Computed values

We ran GW (G0W0 from PBE) on Mg₂STe in P3m1, #156 and found that its calculated smallest direct gap is 2.898 eV.
We ran PBE+D3(BJ) on Cd₂SSe in R3m, #160 ((0001) biaxial strain, ε = +2%) and found that its calculated smallest direct gap is 0.702 eV.
When O₉TeW₂ in Cmmm, #65 (-3.6% strain applied along the [100] axis) is calculated with GLLB-SC, the calculated smallest direct gap is 2.821 eV.
When C₂K₂O₆Sr in R3̄m, #166 is calculated with hybrid DFT (HSE06), the calculated smallest direct gap is 5.711 eV.
We ran HSE06@PBE on Bi₂O₄RbTl in C2, #5 (+1% strain applied along the [100] axis) and found that its calculated smallest direct gap is 3.213 eV.
We ran DFT (PBE) on BaO₆SrTi₂ in Fm3̄m, #225 ((001) biaxial strain, ε = +4.5%) and found that its calculated smallest direct gap is 1.562 eV. Experiment gives BaO6SrTi2 (alloy, Pm-3m) a smallest direct gap of 3.96 eV (film, optical transmittance).
When Ba₂O₆SnZr in P4/mmm, #123 is calculated with GLLB-SC, the calculated smallest direct gap is 4.878 eV. Experimentally, BaZr0.5Sn0.5O3 (alloy, Pm-3m) has a band gap of 4.2 eV (UV-vis diffuse reflectance at room temperature).
We ran HSE06+D3(BJ) on wurtzite GaP in P6₃mc, #186 and found that its calculated smallest direct gap is 2.103 eV. Experiment gives GaP (wurtzite, P63mc) a band gap of 2.13 eV (nanostructure, 4 K).
When HfO₈TiZr₂ in C222, #21 is calculated with TPSS, the calculated smallest direct gap is 3.146 eV.
We ran DFT (PBE) on Al₃La₂O₉Y in Cmmm, #65 (+3.6% biaxial strain in (001), no Poisson relaxation) and found that its calculated smallest direct gap is 3.190 eV.
When BiGeSb₃Te₇ in P3m1, #156 ((0001) biaxial strain, ε = +1%) is calculated with PBE0@PBE (remark: doubtful: the step to a band edge, which was taken from another method's bands, may not hold here), the calculated smallest direct gap is 0.736 eV.
We ran DFT (PBE) on InN₇Sc₆ in R3̄m, #166 (+2.25% strain applied along the [112̄0] axis) and found that its calculated smallest direct gap is 1.188 eV.